First-principles data

Within r2SCAN, orthorhombic CaLaSi2H2 (space group Amm2) is found to have an energy of formation of -0.66 eV per atom.
tetragonal NaHoIn6 (space group P4/mmm) was studied in r2SCAN, where its energy of formation equals -0.31 eV per atom.
Na2Si(O2)3 (space group P321) was studied in r2SCAN, where its energy of formation equals -1.28 eV per atom.
tetragonal TaH (space group P42/mmc) was studied in r2SCAN, where its energy of formation equals -0.11 eV per atom.
Within r2SCAN, tetragonal LiMgOs2Si2 (space group P4mm) is found to have an energy of formation of -0.25 eV per atom.
orthorhombic TlCuThTeSe2 (space group Cmcm) was studied in r2SCAN+rVV10, where its energy of formation equals -1.09 eV per atom.
Within PBE, tetragonal Pt2BeZn (space group P4/mmm) is found to have an energy of formation of -0.66 eV per atom.
willemite-II Si3N4 was studied in r2SCAN, where its energy of formation equals -1.18 eV per atom. In experiments on Si3N4 (P63), the formation enthalpy is -828 kJ/mol (powder, 298.15 K, fluorine combustion calorimetry).